Simulation summary

At the r²SCAN level, tetragonal KNa2VSe4 (space group I-42m, No. 121) shows a mh* (harmonic average over directions) of 1.042 m₀.
At the HSE level, cubic CdSc2O4 (space group Fd-3m, No. 227) (under an applied pressure of 4 GPa) shows an atomic volume of 13 Å3/atom.
Experiment gives LiI (P63/mmc) a = 4.48 Å (hexagonal). Experiment gives LiI (Fm-3m) a density of 4.061 g/cm³ (single crystal, 298 K). According to rev-vdW-DF2, LiI (space group P63/mmc) has a density of 4.226 g/cc, a mean nearest-neighbour (NN) spacing of 2.974 Å, a unit cell dimension a of 4.192 Å, a lattice parameter c of 6.911 Å and an average Li-site bond length (4 nearest neighbors) of 2.974 Å.
According to GGA-PBEsol, tetragonal W3MoCu2Ru10 (space group P4/mmm, No. 123) has a density of 13.53 g/cc, a mean nearest-neighbour (NN) spacing of 2.655 Å, a unit cell dimension a of 5.446 Å, a lattice parameter c of 7.388 Å and an average Ru-site bond length (12 nearest neighbors) of 2.690 Å.
At the HISS level, monoclinic BaSrCaLaTe4 (space group P2/m, No. 10) shows a calculated band gap of 0.0 eV.
According to r2SCAN+SOC, hexagonal Pt2In (space group P63/mmc, No. 194) (under an applied pressure of 5 GPa) has a DOS near EF (about ±0.2 eV) of 0.282 states/eV per atom.
At the r²SCAN level, In2Ga2AsSb3 (space group R-3m) (-0.75% uniaxial strain along [0001]) (remark: doubtful) shows a DOS near EF (about ±0.2 eV) of 0.556 states/eV per atom.
At the HISS level, rhombohedral FeBr3 (space group R-3, No. 148) (under an applied pressure of 0.5 GPa) shows a net spin moment of 0.0 Bohr magnetons per atom.
According to GGA-PBEsol, tetragonal HfWO4 (space group I41md, No. 109) has an enthalpy of formation of -2.6 eV per atom.
According to AM05, hexagonal CoSn8 (space group P-62m, No. 189) has an atomic volume of 24 Å3/atom.
According to GGA-PBEsol, trigonal CsSnPBr6 (space group P312, No. 149) has an atomic volume of 39 Å3/atom.
According to LAK, Mn3Co2Ni7 (space group Pmmm) (-2.25% uniaxial strain along [100]) has a net spin moment of 1.6 Bohr magnetons per atom.
At the GGA-PBEsol level, MgZnIn2 (space group R-3m) shows a frequency of the lowest Γ-point optical mode (negative values denote imaginary frequencies) of 50.90 1/cm.
According to MACE-MPA-0 (machine-learned potential), cubic Ta2MoFe (space group Fm-3m, No. 225) has a G_VRH of 97.89 GPa, a VRH-averaged elastic modulus E of 261.7 GPa, an elastic stiffness constant C11 of 447.2 GPa, an elastic stiffness constant C12 of 176.6 GPa, an elastic stiffness constant C44 of 78.64 GPa and a νH of 0.337.
According to r²SCAN, a two-dimensional crystal of TiS2 has a frequency of the lowest Γ-point optical mode (negative values denote imaginary frequencies) of 136.3 1/cm.
At the rev-vdW-DF2 level, Bi2SbTe3 (space group P-3m1) (-3% uniaxial strain along [0001]) shows a calculated band gap of 0.0 eV.
According to HSE, rhombohedral K4CdCl6 (space group R-3c, No. 167) (+1.5% isotropic strain within the (0001) plane) has a perpendicular strain ε⊥ along the (0001) normal of -0.846 %.
At the BEEF-vdW level, orthorhombic LaIrGa2 (space group Cmcm, No. 63) shows a calculated band gap of 0.0 eV.
According to HSE06+D3, monoclinic Cu3ScAl2Se6 (space group C2, No. 5) has an atomic volume of 22 Å3/atom.
At the r²SCAN level, CuAu5 (space group C2/m) shows a DOS near EF (about ±0.2 eV) of 0.270 states/eV per atom.
At the r²SCAN level, trigonal TaNbSi3C5 (space group P3m1, No. 156) (uniaxial [1-100] strain of +1%) shows an atomic volume of 12 Å3/atom.
At the N12-SX level, trigonal Ge2Ga2S5 (space group P-3m1, No. 164) shows a DOS near EF (about ±0.2 eV) of 0.053 states/eV per atom.
At the GGA-PBEsol level, Ti4Al2CN (space group P-31m) (at 20 GPa) shows an atomic volume of 12 Å3/atom.
According to r²SCAN, tetragonal Pu2Rh2In (space group P4/mbm, No. 127) (uniaxial [100] strain of +1.6%) has a DOS near EF (about ±0.2 eV) of 1.322 states/eV per atom, a spin polarization near the Fermi level of 69.35 % and a highest spin moment of any atom of 4.948 μB.
According to r2SCAN+SOC, BaFeSeO6 (space group P312) (on the lattice of BaFeTeO6) has a net spin moment of 0.2 Bohr magnetons per atom.
Measurements on TaNi3 (Pmmn) find a volume of 12.34 Å³/atom (diffraction). At the GGA-PBEsol level, orthorhombic TaNi3 (space group Pmmn, No. 59) shows an atomic volume of 12 Å3/atom.
At the r²SCAN level, CrTa2Se4 (space group C2/m) (on the lattice of HfTa2Se4) shows a net spin moment of 0.6 Bohr magnetons per atom.
According to GGA-PBEsol, rhombohedral SbNiF6 (space group R-3, No. 148) has a DOS near EF (about ±0.2 eV) of 0.265 states/eV per atom, a spin polarization near the Fermi level of -76.35 % and a highest spin moment of any atom of 1.416 μB.
According to N12, tetragonal Cu2BiAlSe4 (space group I-42m, No. 121) (using the Cu2TlAlSe4 cell parameters) has a mh* (harmonic average over directions) of 0.493 m₀.
At the HSE level, tetragonal Sc4Bi2PSe (space group P4/mmm, No. 123) shows a compression modulus of 78 GPa.
At the GGA-PBEsol level, V2RuPt3Si4 (space group P-4m2) (at 15 GPa) shows a net spin moment of 0.1 Bohr magnetons per atom.
At the GGA-PBEsol level, L12 VPd3 (-1% isotropic strain within the (001) plane) shows a DOS near EF (about ±0.2 eV) of 1.150 states/eV per atom, a spin polarization near the Fermi level of 88.48 %, a highest spin moment of any atom of 1.263 μB, a total energy per atom referenced to zero strain of 2.831 meV per atom and a mean in-plane normal stress in the tension-positive convention of -2.961 GPa.